Ti3V3GeSi2 [P-6]
functional: LDA
electronic density of states near the Fermi level (within about 0.2 eV): 1.176 states/eV per atom
maximum spin magnetic moment on a single atom: 0.000 μ_B

RuWO5 [I4mm]
functional: r²SCAN
electronic density of states near the Fermi level (within about 0.2 eV): 0.359 states/eV per atom
spin polarisation of the electronic states near the Fermi level: -40.96 %
maximum spin magnetic moment on a single atom: 0.746 μ_B

Cs2Pt3S2Se2 [Fmm2], +2% isotropic strain within the (001) plane
functional: PET-OMAD-S+D3(BJ) (machine-learned potential)
energy difference ΔE with respect to the unstrained lattice: 5.487 meV per atom
mean in-plane normal stress in the tension-positive convention: 1.764 GPa

magnesium metagermanate [C2/m]
functional: revPBE+D3(BJ)
electron band mass: 0.36 m_e

hexagonal CsMgCl3 [P63/mmc], -2.4% biaxial strain in the (0001) plane
functional: GGA-PBE
out-of-plane strain normal to (0001): 0.404 %

Mg5SSe3Te [Imm2]
functional: PET-OMat-S (machine-learned potential)
G_VRH: 15.29 GPa
VRH Young's modulus: 41.11 GPa
Poisson's ratio (Voigt–Reuss–Hill average): 0.344
polycrystalline longitudinal elastic wave velocity vl: 4.539 km/s
transverse acoustic velocity vT in polycrystalline form: 2.211 km/s
elastic Debye temperature θD: 245.0 K

MnNi [Amm2], uniaxial strain ∥ [010]: +1%
functional: PET-OMat-S (machine-learned potential)
atomic volume: 11 Å3/atom
expt.: unstrained MnNi (P4/mmm): volume = 11.89 Å³/atom (diffraction)

MnFeTi4O8 [F-43m]
functional: GGA-PBE
electronic density of states near the Fermi level (within about 0.4 eV): 0.600 states/eV per atom
spin polarisation of the electronic states near the Fermi level: -52.00 %
maximum spin magnetic moment on a single atom: 4.160 μ_B